{"compound": "vacancy-ordered double perovskite SnCs2Cl6", "method": "DFT (PBEsol)", "volume [Å³ per atom]": 30.6, "measured": "volume = 30.78 Å³/atom (diffraction)"}
{"compound": "ScCsS2", "space_group": "P63/mmc, no. 194", "system": "1 GPa", "method": "DFT (PBEsol)", "volume [Å³ per atom]": 24.3}
{"compound": "Ca3MgO", "space_group": "Pm-3m", "method": "OFR2", "volume [Å³ per atom]": 23.9}
{"compound": "Zn7CaO12", "space_group": "Im-3, no. 204", "system": "ε_biax = +3% in the (001) plane", "method": "SevenNet-0 (machine-learned potential)", "volume [Å³ per atom]": 11.2}
{"compound": "Ru3FeSc2C2P2", "space_group": "Cm, no. 8", "method": "DFT (r2SCAN)", "volume [Å³ per atom]": 13.2}
{"compound": "MnPb4Se4Te", "space_group": "I-4, no. 82", "method": "PET-OMat-S (machine-learned potential)", "volume [Å³ per atom]": 31.2}
{"compound": "Hf2Ca3Se7", "space_group": "I4/mmm, no. 139", "method": "hybrid DFT (HSE06)", "volume [Å³ per atom]": 27.3}
{"compound": "Na2IrF6", "space_group": "P-31m", "system": "+1% biaxial strain in the (0001) plane", "method": "hybrid DFT (HSE06)", "volume [Å³ per atom]": 13.7}
{"compound": "AuRh2Y3", "space_group": "P4/mmm, no. 123", "method": "DFT (PBEsol)", "volume [Å³ per atom]": 20.4}
{"compound": "AgNiS2", "space_group": "P63/mmc", "method": "DFT (PBEsol)", "volume [Å³ per atom]": 16.9}
{"compound": "RbBr", "space_group": "R3m", "method": "DFT (LDA)", "volume [Å³ per atom]": 36.9, "measured": "RbBr (Fm-3m): volume = 40.65 Å³/atom (diffraction)"}
{"compound": "Bi2OS2", "space_group": "P4/nmm, no. 129", "system": "ε_biax = -0.75% in the (001) plane", "method": "HSE06+D3", "volume [Å³ per atom]": 21.4}
{"compound": "Th4N2Sb2SO", "space_group": "C222, no. 21", "method": "DFT (PBEsol)", "volume [Å³ per atom]": 22.1}
{"compound": "CuPdPtFe", "space_group": "F-43m, no. 216", "method": "EAM (force field)", "volume [Å³ per atom]": 12.7}
{"compound": "C18H8N4O2", "space_group": "C2/m, no. 12", "system": "2 GPa", "method": "HSE06+D3", "volume [Å³ per atom]": 9.0, "measured": "C18H8N4O2 (C2/m) at ambient pressure: volume = 10.04 Å³/atom (296 K, diffraction)"}
{"compound": "Ru2Si", "space_group": "P63/mmc, no. 194", "method": "DFT (PBEsol)", "volume [Å³ per atom]": 13.0}